Relaxed structures from a DFT study of Be on Ce's site in CeO2 (Fm-3m)

They can include metastable forms and reference structures, such as a clean host or a free molecule. Learned potentials proposed many of the starting structures, and made any amorphous part.

A periodic cell (BeCe19O40, charge -2), relaxed in HSE06 with forces of up to 0.11 eV/Å left:
60
Lattice="-2.7188 5.4377 8.1565 8.1565 5.4377 2.7188 -8.1565 5.4377 -2.7188" pbc="T T T"
O -6.702 6.444 -1.665
Ce -2.702 2.667 -0.004
Ce -5.453 5.386 -0.041
Ce -0.018 5.424 0.013
Ce -2.706 8.185 0.015
O -6.817 6.833 1.225
O -4.101 4.035 1.308
O -1.381 6.788 1.338
O 1.326 3.867 1.377
O -1.376 4.133 1.396
O 4.014 4.146 1.393
O 1.311 6.608 1.354
O -4.1 6.766 1.37
O 4.013 6.835 1.369
O -4.153 9.488 1.364
O -1.518 9.396 1.512
O 1.555 9.198 1.632
Ce -0.104 2.685 2.723
Ce 2.681 5.421 2.727
Ce -2.753 5.457 2.7
Ce -5.462 8.153 2.696
Ce -0.056 8.162 2.721
Ce -2.699 10.86 2.701
O -4.085 6.83 4.039
O -6.791 9.481 4.031
O 1.313 4.113 4.075
O 4.014 6.746 4.077
O -1.391 6.753 4.052
O 1.324 6.831 4.093
O -4.096 9.534 4.089
O -1.368 9.489 4.146
O -1.368 12.183 4.138
O -4.087 12.292 4.099
O -1.38 4.03 4.179
O 6.647 6.947 4.234
O 1.336 9.575 4.196
O -9.442 9.851 4.37
Ce 0.018 5.442 5.415
Ce -2.772 8.152 5.449
Ce 2.712 8.17 5.425
Ce -5.429 10.886 5.435
Ce -0.016 10.886 5.452
Ce -2.805 13.617 5.472
O -4.225 6.904 6.666
O -1.331 6.905 6.738
O -6.736 9.574 6.738
O 4.072 9.565 6.715
O 1.352 12.207 6.748
O 1.373 6.764 6.797
O -4.048 9.512 6.816
O -1.332 9.628 6.836
O -4.068 12.169 6.802
O -6.771 12.301 6.801
O -1.379 12.416 6.819
O 1.374 9.476 6.853
Be -1.577 5.78 7.82
Ce 0.036 8.183 8.173
Ce 2.727 10.893 8.182
Ce -0.022 13.626 8.193
O 3.918 9.354 9.346

A periodic cell (BeCe19O40, charge +4, net moment 2 μB), relaxed in DD-RSH-CAM with forces of up to 0.10 eV/Å left:
60
Lattice="-2.7188 5.4377 8.1565 8.1565 5.4377 2.7188 -8.1565 5.4377 -2.7188" pbc="T T T"
O -4.277 4.081 -1.271
O -6.804 6.844 -1.289
O -4.037 6.819 -1.263
Ce -0.002 5.419 0.047
Ce -2.633 8.183 0.041
Ce -2.924 2.899 0.055
O -0.886 1.031 0.204
Ce -5.371 5.615 0.166
O 4.048 4.094 1.366
O -4.11 4.158 1.41
O -1.342 6.651 1.424
O 1.382 6.981 1.355
O -4.115 9.536 1.374
O -1.396 3.882 1.511
O 1.367 4.19 1.461
O -4.067 6.817 1.524
O -6.773 6.865 1.462
O -1.456 9.352 1.59
Ce -2.693 5.416 2.841
Ce 2.775 5.438 2.76
Ce -0.098 8.099 2.782
Ce -5.412 8.162 2.816
Ce -2.776 10.722 2.795
Ce 0.08 2.853 2.903
O 1.32 9.566 3.836
O -1.353 12.192 3.812
O 4.229 6.842 4.136
O -6.833 9.486 4.139
O -4.069 9.491 4.116
O 1.379 4.122 4.158
O -1.296 6.817 4.153
O 1.417 6.791 4.152
O -1.393 9.485 4.247
O -4.131 12.19 4.151
O -1.323 4.08 4.335
O -4.02 6.749 4.345
O -9.545 9.566 4.432
Ce 2.731 8.13 5.447
Ce -0.009 10.88 5.397
Ce -2.843 13.478 5.401
Ce 0.096 5.519 5.479
Ce -2.651 8.191 5.513
Ce -5.49 10.88 5.514
O 1.383 9.491 6.739
O 4.096 9.455 6.737
O -1.31 12.255 6.683
O 1.403 12.166 6.832
O 1.358 6.799 6.86
O -4.161 9.411 6.852
O -1.359 9.54 6.895
O -4.044 12.107 6.857
O -1.364 6.82 6.955
O -4.057 6.736 7.186
Ce 2.729 10.695 8.121
Ce 0.158 13.371 8.147
Ce 0.037 8.228 8.217
Be -1.947 6.217 8.283
O -1.635 15.443 8.336
O 3.956 9.291 9.348
O 1.429 12.221 9.532

A periodic cell (BeCe19O40, charge +3, net moment 1 μB), relaxed in DD-RSH-CAM:
60
Lattice="-2.7188 5.4377 8.1565 8.1565 5.4377 2.7188 -8.1565 5.4377 -2.7188" pbc="T T T"
O -4.227 4.116 -1.326
O -3.998 6.822 -1.33
O -6.636 6.975 -1.246
Ce -2.731 8.095 -0.052
Ce -0.008 5.448 -0.004
Ce -5.489 5.557 0.03
Ce -2.823 2.864 0.121
O -0.036 9.647 0.971
O 1.314 4.156 1.327
O -1.397 4.253 1.326
O -3.758 9.585 1.305
O -4.095 4.123 1.43
O -6.871 6.801 1.387
O -4.135 6.828 1.375
O 1.441 6.809 1.382
O -1.384 6.973 1.443
O 1.317 9.5 1.399
Ce -0.024 2.702 2.634
Ce 2.767 5.476 2.695
Ce -5.447 8.128 2.72
Ce -2.82 11.083 2.723
Ce -2.719 5.462 2.776
Ce 0.057 8.079 2.809
O -1.42 9.543 3.843
O -1.31 4.078 4.033
O -4.137 9.582 4.04
O 1.492 4.094 4.082
O -4.103 6.849 4.123
O 1.329 6.766 4.086
O 3.939 6.872 4.064
O -9.584 9.469 4.077
O -6.817 9.464 4.077
O 1.331 9.51 4.123
O -4.207 12.268 4.067
O 6.566 7.044 4.225
O -1.429 12.238 4.154
O -1.358 6.811 4.278
Ce -2.76 8.374 5.234
Ce 0.079 5.308 5.354
Ce -0.013 10.905 5.419
Ce -2.727 13.556 5.427
Ce 2.644 8.198 5.459
Ce -5.522 10.848 5.475
O -1.386 9.366 6.706
O -4.185 9.49 6.745
O -3.741 6.761 6.815
O 1.041 6.771 6.821
O 1.379 9.537 6.831
O 4.093 9.545 6.841
O -4.053 12.197 6.795
O -1.34 12.164 6.827
O 1.353 12.213 6.779
O -2.605 6.265 7.172
Be -2.721 15.454 7.563
Ce 2.679 10.814 8.109
Ce 0.029 13.538 8.13
Ce -0.004 8.219 8.271
O 1.318 9.507 9.493
O 1.538 12.247 9.495
O 4.09 9.498 9.596

A periodic cell (BeCe19O40, charge +2), relaxed in DD-RSH-CAM with forces of up to 0.14 eV/Å left:
60
Lattice="-2.7188 5.4377 8.1565 8.1565 5.4377 2.7188 -8.1565 5.4377 -2.7188" pbc="T T T"
O -4.201 4.078 -1.272
O -6.819 6.819 -1.288
O -4.045 6.825 -1.271
Ce -2.792 2.782 0.016
O -0.922 1.17 0.11
Ce 0.001 5.437 0.055
Ce -5.355 5.567 0.132
Ce -2.653 8.193 0.063
O -4.084 4.107 1.41
O 4.033 4.097 1.382
O 4.078 6.791 1.405
O 1.349 7.012 1.37
O -4.142 9.526 1.392
O -1.377 3.881 1.503
O 1.366 4.199 1.474
O -1.354 6.629 1.45
O -6.754 6.831 1.474
O -4.065 6.794 1.476
O -1.502 9.309 1.651
Ce -2.707 5.372 2.821
Ce 2.768 5.454 2.772
Ce -5.41 8.136 2.827
Ce -0.11 8.079 2.819
Ce -2.769 10.715 2.833
Ce 0.087 2.822 2.877
O 1.343 9.543 3.819
O -1.322 12.173 3.8
O -4.054 9.492 4.142
O 1.35 4.088 4.173
O -4.054 6.768 4.249
O -1.313 6.794 4.177
O 1.438 6.78 4.166
O 4.265 6.813 4.16
O -9.508 9.52 4.209
O -6.763 9.519 4.154
O -4.116 12.215 4.18
O -1.341 4.069 4.276
O -1.364 9.478 4.291
Ce 0 10.877 5.427
Ce 0.054 5.476 5.541
Ce 2.756 8.13 5.46
Ce -5.465 10.905 5.52
Ce -2.821 13.565 5.487
Ce -2.678 8.152 5.568
O -9.668 9.98 5.554
O 1.378 9.515 6.729
O -1.338 12.214 6.702
O 4.084 9.478 6.777
O -4.088 6.766 6.92
O -1.346 6.823 6.938
O 1.357 6.814 6.876
O -4.124 9.5 6.872
O -1.359 9.52 6.93
O -4.053 12.162 6.899
O 1.363 12.227 6.863
Ce 0.064 13.523 8.148
Ce 0.02 8.204 8.215
Ce 2.722 10.775 8.195
Be -2.028 6.138 8.253
O 3.918 9.31 9.38

A periodic cell (BeCe19O40, charge +1, net moment 1 μB), relaxed in DD-RSH-CAM with forces of up to 0.11 eV/Å left:
60
Lattice="-2.7188 5.4377 8.1565 8.1565 5.4377 2.7188 -8.1565 5.4377 -2.7188" pbc="T T T"
O -6.608 6.948 -1.184
Ce -2.654 2.653 0.05
Ce -5.365 5.572 0.017
Ce -2.719 8.159 -0.028
O 1.23 9.575 0.878
O -1.454 9.796 1.083
O 1.385 4.117 1.286
O -1.333 6.973 1.284
O -4.084 9.416 1.344
O -4.031 4.016 1.366
O -1.286 4.274 1.439
O -4.064 6.73 1.392
O 1.408 6.848 1.377
O -6.768 6.869 1.437
Ce -2.695 10.894 2.626
Ce 0.071 2.712 2.702
Ce -2.705 5.403 2.733
Ce 2.744 5.408 2.681
Ce -0.06 8.133 2.708
Ce -5.415 8.183 2.723
O 1.36 9.594 3.828
O -1.317 6.734 3.93
O 1.409 4.167 4.022
O 4.022 6.704 4.018
O -6.959 9.434 4.015
O -1.395 9.4 3.981
O -4.027 12.287 3.993
O 1.32 6.885 4.083
O -4.163 9.559 4.074
O -1.321 12.099 4.124
O -4.025 6.838 4.186
O -1.34 4.036 4.342
O 6.619 7.109 4.33
Ce -2.76 13.452 5.321
Ce 0.096 5.567 5.354
Ce -2.66 8.148 5.444
Ce 2.75 8.176 5.388
Ce -5.455 10.826 5.431
Ce 0.034 10.878 5.392
O -1.153 7.016 6.57
O 1.369 9.429 6.67
O 4.094 9.545 6.746
O -1.362 9.7 6.747
O -4.035 12.024 6.712
O 1.466 6.706 6.801
O -4.047 9.269 6.827
O -6.853 9.56 6.769
O 1.426 12.139 6.814
O -6.717 12.274 6.787
O -1.307 12.487 6.793
O -4.119 6.366 7.073
O -1.9 15.493 7.91
Ce 0.001 8.14 8.134
Ce 2.801 10.826 8.162
Ce -2.686 10.902 8.152
Ce 0.199 13.441 8.156
O 4.124 9.313 9.445
O 1.385 9.555 9.476
O 1.424 12.257 9.48
Be 4.507 10.454 10.552

A periodic cell (BeCe19O40), relaxed in DD-RSH-CAM:
60
Lattice="-2.7188 5.4377 8.1565 8.1565 5.4377 2.7188 -8.1565 5.4377 -2.7188" pbc="T T T"
O -7.023 6.584 -1.333
O -4.182 6.898 -1.341
Ce -2.729 8.15 -0.099
Ce -2.809 2.856 0.022
Ce -5.515 5.414 -0.05
Be -0.286 0.56 0.733
O 1.281 3.913 1.326
O -4.156 4.004 1.275
O 3.926 4.135 1.312
O -1.438 4.321 1.304
O 1.465 6.604 1.267
O -6.793 6.895 1.328
O -1.311 7.081 1.289
O -3.953 9.451 1.3
O -4.076 6.736 1.433
O -1.056 10.018 1.357
O 1.621 9.217 1.522
Ce 0.052 8.241 2.638
Ce -2.659 10.889 2.618
Ce -0.005 2.724 2.714
Ce -2.726 5.475 2.722
Ce 2.732 5.451 2.699
Ce -5.406 8.137 2.7
O -9.331 9.341 3.889
O -1.371 4.014 3.999
O 4.032 6.741 4.046
O 1.36 6.878 4.012
O 6.737 7.046 4.025
O -6.712 9.426 4.039
O -1.377 9.442 4.015
O -4.043 9.57 4.013
O -1.368 12.172 4.039
O -4.151 12.306 4.048
O 1.405 4.149 4.061
O -1.391 6.715 4.069
O 1.312 9.622 4.118
O -4.137 6.853 4.241
Ce -2.682 8.197 5.344
Ce -0.023 5.327 5.398
Ce 2.674 8.108 5.392
Ce -5.432 10.833 5.365
Ce -0.035 10.889 5.396
Ce -2.735 13.597 5.421
O -4.078 9.292 6.735
O -6.738 9.637 6.731
O 4.075 9.586 6.66
O 1.305 12.134 6.723
O 1.211 6.705 6.768
O -1.519 6.751 6.821
O 1.354 9.409 6.813
O -1.346 9.509 6.755
O -4.124 12.044 6.774
O -1.43 12.202 6.752
O -2.871 6.486 7.214
Ce 2.631 10.722 8.045
Ce -2.711 10.863 8.107
Ce 0.001 13.593 8.075
Ce -0.071 8.125 8.19
O 3.836 9.271 9.276
O 1.656 12.273 9.475

A periodic cell (BeCe19O40, charge -1, net moment 1 μB), relaxed in DD-RSH-CAM with forces of up to 0.10 eV/Å left:
60
Lattice="-2.7188 5.4377 8.1565 8.1565 5.4377 2.7188 -8.1565 5.4377 -2.7188" pbc="T T T"
O -6.665 6.383 -1.69
O -4.069 6.908 -1.356
Ce -2.758 8.138 -0.067
Ce -2.703 2.671 -0.023
Ce -5.479 5.374 -0.043
Ce -0.032 5.427 0.013
O -6.826 6.885 1.214
O -4.117 3.959 1.313
O -4.12 6.678 1.346
O 1.302 3.797 1.358
O -1.379 4.235 1.395
O 3.995 4.184 1.388
O 1.296 6.529 1.404
O 4.011 6.879 1.379
O -1.406 6.961 1.362
O -4.039 9.4 1.393
O -1.38 9.59 1.389
O 1.56 9.135 1.643
Ce -0.105 2.71 2.741
Ce 2.709 5.416 2.734
Ce -2.759 5.479 2.687
Ce -5.449 8.148 2.682
Ce 0.023 8.097 2.776
Ce -2.765 10.963 2.772
O -4.076 6.918 4.015
O -6.807 9.396 4.037
O -1.413 9.394 4.035
O 1.371 4.168 4.077
O -1.371 6.657 4.067
O 3.996 6.677 4.101
O 1.33 6.887 4.115
O -4.126 9.632 4.108
O -4.067 12.372 4.1
O -1.339 3.944 4.189
O 1.323 9.617 4.196
O -1.389 12.111 4.175
O 6.613 7.007 4.268
O -9.432 9.883 4.349
Ce 0.029 5.427 5.424
Ce -2.788 8.148 5.437
Ce 2.712 8.197 5.447
Ce -5.452 10.869 5.438
Ce -0.015 10.879 5.452
Ce -2.79 13.632 5.499
O -4.233 6.853 6.651
O -1.332 6.945 6.74
O -6.744 9.618 6.747
O 4.081 9.648 6.733
O 1.352 12.133 6.737
O 1.377 6.689 6.805
O -4.049 9.447 6.833
O 1.374 9.409 6.848
O -1.343 9.68 6.801
O -4.089 12.107 6.805
O -1.403 12.471 6.855
Be -1.554 5.796 7.791
Ce 0.016 8.178 8.166
Ce 2.729 10.9 8.183
Ce -0.021 13.627 8.186
O 3.894 9.305 9.362

A periodic cell (BeCe19O40, charge -2), relaxed in DD-RSH-CAM with forces of up to 0.14 eV/Å left:
60
Lattice="-2.7188 5.4377 8.1565 8.1565 5.4377 2.7188 -8.1565 5.4377 -2.7188" pbc="T T T"
O -6.656 6.403 -1.681
O -4.047 6.933 -1.344
Ce -2.703 2.661 -0.018
Ce -5.462 5.389 -0.043
Ce -0.026 5.425 0.017
Ce -2.704 8.193 0.019
O -6.805 6.91 1.22
O -4.111 3.963 1.303
O -1.377 6.858 1.333
O -4.154 9.415 1.35
O 1.315 3.808 1.385
O -1.377 4.198 1.397
O 4.007 4.216 1.381
O 1.31 6.555 1.361
O -4.092 6.689 1.373
O 4.013 6.899 1.37
O -1.52 9.457 1.523
O 1.566 9.151 1.647
Ce -0.117 2.703 2.745
Ce 2.684 5.435 2.727
Ce -2.758 5.455 2.691
Ce -5.462 8.152 2.689
Ce -0.07 8.164 2.717
Ce -2.693 10.848 2.689
O -4.086 6.9 4.03
O -6.787 9.402 4.032
O 1.316 4.192 4.082
O -1.395 6.671 4.056
O 4.006 6.675 4.076
O 1.316 6.904 4.103
O -4.095 9.602 4.09
O -1.372 12.094 4.138
O -4.09 12.361 4.096
O -1.366 3.95 4.185
O 6.629 7.012 4.241
O -1.365 9.401 4.155
O 1.341 9.65 4.192
O -9.399 9.911 4.367
Ce 0.024 5.446 5.417
Ce 2.707 8.18 5.421
Ce -5.431 10.882 5.433
Ce -2.795 8.138 5.453
Ce -0.017 10.874 5.455
Ce -2.818 13.592 5.457
O -4.234 6.84 6.66
O -6.743 9.644 6.738
O 4.069 9.635 6.711
O 1.352 12.136 6.742
O 1.372 6.687 6.802
O -1.334 6.96 6.751
O -4.045 9.441 6.823
O 1.375 9.4 6.844
O -4.068 12.098 6.794
O -1.394 12.488 6.826
O -1.325 9.693 6.85
Be -1.544 5.813 7.803
Ce 0.045 8.188 8.196
Ce 2.729 10.892 8.18
Ce -0.024 13.639 8.19
O 3.9 9.292 9.339

A periodic cell (BeCe19O40, charge +2), relaxed in HSE06:
60
Lattice="-2.7188 5.4377 8.1565 8.1565 5.4377 2.7188 -8.1565 5.4377 -2.7188" pbc="T T T"
O -6.636 6.999 -1.233
O -1.178 0.915 -0.138
Ce -2.743 8.114 -0.061
Be -0.685 10.186 -0.115
Ce -2.781 2.796 0.011
Ce -5.438 5.537 -0.04
O -1.36 6.79 1.238
O -1.373 9.497 1.2
O 1.365 9.561 1.214
O -4.091 4.109 1.304
O 1.329 4.158 1.263
O 1.408 6.827 1.281
O -4.086 9.515 1.287
O -1.381 4.093 1.448
O -6.813 6.841 1.382
O -4.091 6.814 1.42
Ce 2.739 5.427 2.64
Ce -0.043 8.163 2.599
Ce -2.769 10.835 2.622
Ce 0.095 2.759 2.673
Ce -2.722 5.436 2.724
Ce -5.469 8.172 2.699
O -1.356 6.827 3.888
O 6.812 6.796 3.933
O 1.336 9.55 3.9
O -1.388 12.246 3.875
O 1.387 4.116 3.99
O 1.335 6.826 4.012
O 4.058 6.809 4.006
O -6.96 9.492 4.008
O -4.14 9.508 4.002
O -1.401 9.519 3.974
O -4.083 12.203 3.995
O -1.39 4.128 4.337
O -4.06 6.755 4.32
Ce 0.039 5.581 5.34
Ce -2.616 8.221 5.345
Ce 2.686 8.168 5.338
Ce -0.016 10.923 5.335
Ce -2.806 13.494 5.291
Ce -5.473 10.846 5.388
O -1.239 6.985 6.528
O 1.335 9.504 6.681
O 4.036 9.468 6.688
O -1.38 9.668 6.708
O -4.08 12.131 6.696
O 1.367 12.193 6.745
O -1.34 12.422 6.652
O 1.4 6.774 6.76
O -4.076 9.323 6.783
O -6.807 9.515 6.756
O -6.748 12.205 6.768
Ce 2.644 10.75 8.037
O -1.788 15.163 8.018
Ce -0.059 8.125 8.092
Ce -2.724 10.885 8.099
Ce 0.074 13.528 8.138
O 1.33 9.483 9.43
O 4.105 9.509 9.427
O 1.495 12.22 9.434

A periodic cell (BeCe19O40, charge +1, net moment 1 μB), relaxed in DD-RSH-CAM:
60
Lattice="-2.7188 5.4377 8.1565 8.1565 5.4377 2.7188 -8.1565 5.4377 -2.7188" pbc="T T T"
Be -7.222 5.862 -2.396
O -4.144 4.054 -1.326
O -4.101 6.761 -1.315
O -6.841 7.004 -1.288
Ce -2.919 2.871 -0.004
Ce -0.035 5.414 0.003
Ce -5.522 5.486 -0.006
Ce -2.717 8.176 0.029
O -0.816 0.82 0.243
O 1.399 9.948 1.081
O -4.145 4.173 1.34
O 1.33 7.046 1.329
O -1.413 3.825 1.361
O 4 4.034 1.373
O 1.315 4.292 1.442
O -1.359 6.607 1.415
O 4.133 6.75 1.382
O -6.813 6.77 1.411
O -4.185 9.609 1.359
O -4.089 6.886 1.487
O -1.562 9.298 1.589
Ce 2.736 5.485 2.724
Ce -0.059 8.162 2.713
Ce 0.041 2.864 2.834
Ce -2.759 5.431 2.766
Ce -5.468 8.136 2.772
Ce -2.817 10.746 2.802
O -9.341 9.204 3.826
O -1.383 12.281 3.814
O -1.4 4.216 4.031
O 1.306 9.47 3.97
O 1.441 6.747 4.08
O 4.238 6.88 4.14
O -4.036 9.428 4.076
O -6.739 9.614 4.14
O -4.127 12.142 4.137
O 1.311 4.022 4.165
O -1.326 6.912 4.175
O -1.403 9.581 4.223
O -4.075 6.716 4.333
Ce 2.694 8.126 5.431
Ce -2.653 8.184 5.448
Ce -0.015 10.909 5.422
Ce -0.025 5.417 5.529
Ce -5.463 10.908 5.479
Ce -2.791 13.601 5.454
O 4.047 9.437 6.719
O -1.435 12.036 6.716
O 1.364 6.897 6.814
O -4.126 9.469 6.775
O 1.345 9.584 6.764
O 1.311 12.297 6.789
O -1.387 9.339 6.875
O -4.105 12.202 6.872
O -1.26 6.516 7.073
O -3.944 6.744 7.276
Ce 2.646 10.737 8.14
Ce -0.065 13.661 8.102
Ce 0 8.155 8.186
O 3.894 9.369 9.346

A periodic cell (BeCe19O40, charge +3, atomic moments summing to 0.9 μB), relaxed in r2SCAN:
60
Lattice="-2.7188 5.4377 8.1565 8.1565 5.4377 2.7188 -8.1565 5.4377 -2.7188" pbc="T T T"
O -6.828 6.76 -1.375
O -4.27 4.107 -1.318
O -4.064 6.84 -1.304
O -0.889 0.981 -0.128
Ce -2.901 2.856 0.034
Ce -0.007 5.418 0.013
Ce -2.667 8.203 0.03
Ce -5.396 5.582 0.07
O 4.008 4.105 1.348
O 1.426 6.934 1.348
O -1.403 3.981 1.442
O 1.33 4.13 1.4
O -4.116 4.157 1.374
O -1.325 6.702 1.381
O -6.784 6.864 1.38
O -4.123 9.558 1.36
O -4.058 6.838 1.486
O -1.475 9.387 1.541
Ce 2.726 5.464 2.732
Ce -0.092 8.122 2.727
Ce 0.044 2.788 2.797
Ce -2.711 5.421 2.796
Ce -5.423 8.169 2.765
Ce -2.773 10.783 2.757
O 6.796 6.729 3.804
O 1.327 9.563 3.824
O -1.382 12.231 3.912
O 1.36 4.115 4.105
O -1.354 6.819 4.101
O 1.339 6.81 4.094
O 4.078 6.848 4.096
O -6.791 9.489 4.1
O -4.067 9.491 4.096
O -4.136 12.186 4.1
O -1.345 4.083 4.208
O -9.543 9.474 4.152
O -1.381 9.506 4.174
O -4.054 6.76 4.362
Ce 2.69 8.138 5.413
Ce -0.022 10.887 5.383
Ce -2.809 13.539 5.43
Ce 0.02 5.471 5.459
Ce -2.66 8.19 5.456
Ce -5.476 10.876 5.46
O 1.337 9.484 6.713
O 4.068 9.463 6.732
O -1.349 12.206 6.724
O 1.329 6.786 6.828
O -4.156 9.349 6.819
O -1.377 9.515 6.839
O -4.071 12.129 6.822
O 1.369 12.175 6.769
O -1.408 6.769 6.87
Ce 2.682 10.732 8.115
Ce 0.079 13.492 8.091
Be -1.933 6.021 8.185
Ce 0.005 8.189 8.178
O -1.554 15.324 8.253
O 3.945 9.39 9.382
O 1.545 12.25 9.496
